Calculated properties

Q: What does MS1 give for RuRhAl2 (space group Fm-3m) (fixed RuNiAl2 cell)?
A: The theoretical band gap is 0.00 eV.

Q: What does HSE06+D3(BJ) give for Ca2GeI6 (space group R-3m)?
A: The theoretical band gap is 2.66 eV.

Q: What does r2SCAN+D3(BJ)-ATM give for MgSc2ZrO6 (space group R3)?
A: The theoretical band gap is 4.92 eV.

Q: What does LDA give for HfTiSe2Te2 (space group P2/m)?
A: The theoretical band gap is 0.00 eV.

Q: What does HSE06 give for Pb2SnSTeSe (space group Imm2)?
A: The theoretical band gap is 0.52 eV.

Task: estimate the HSE06 result for InAl (space group Cmcm).
Answer: theoretical band gap 0.00 eV

Q: What does r²SCAN give for alpha-PbBiVO5?
A: The theoretical band gap is 3.16 eV.

Q: What does MS-PBEl give for Zr2Hf3Ir (space group R-3m) (fixed Zr2Ti3Ir cell)?
A: The theoretical band gap is 0.00 eV.

Task: estimate the r²SCAN result for LaScPt2Zn (space group I-4m2) (biaxially strained by -3% in the (001) plane).
Answer: theoretical band gap 0.00 eV

Q: What does HSE06 give for Pb4CdSe5 (space group I4/m)?
A: The theoretical band gap is 1.20 eV.

Q: What does HLE16 give for Al5Bi2AsSb2 (space group R3m) (remark: doubtful: the gap is so narrow that the bands may be crossed or inverted)?
A: The theoretical band gap is 0.14 eV.

Task: estimate the r²SCAN result for Sn3PbS3Se (space group Pmmm).
Answer: theoretical band gap 0.00 eV

Task: estimate the HISS result for SrCu2Ga (space group C2/m).
Answer: theoretical band gap 0.00 eV

Q: What does HISS give for InAl3N2As2 (space group P3m1) (fixed GaAl3N2As2 cell)?
A: The theoretical band gap is 0.00 eV.

When MgZn2O3 (alloy, P63mc) is measured, the band gap is 3.99 eV (film, optical transmission).
Task: estimate the PBE0 result for MgZn2O3 (space group Imm2).
Answer: theoretical band gap 3.87 eV

Q: What does HSE06 give for Cu2AlGa3O8 (space group R-3m) (remark: doubtful)?
A: The theoretical band gap is 2.51 eV.